{"formula": "D019 trititanium aluminide", "case": "under uniaxial strain of +0.5% in the [0001] direction", "xc": "WC", "volume per atom [A^3/atom]": 16.2, "measured": "unstrained Ti3Al (P63/mmc): volume 16.72 Å³/atom (300 K, diffraction)"}
{"formula": "wurtzite gallium monoarsenide", "sg": "#186", "xc": "optB86b-vdW", "volume per atom [A^3/atom]": 23.2, "measured": "GaAs (F-43m): volume 22.59 Å³/atom (diffraction)"}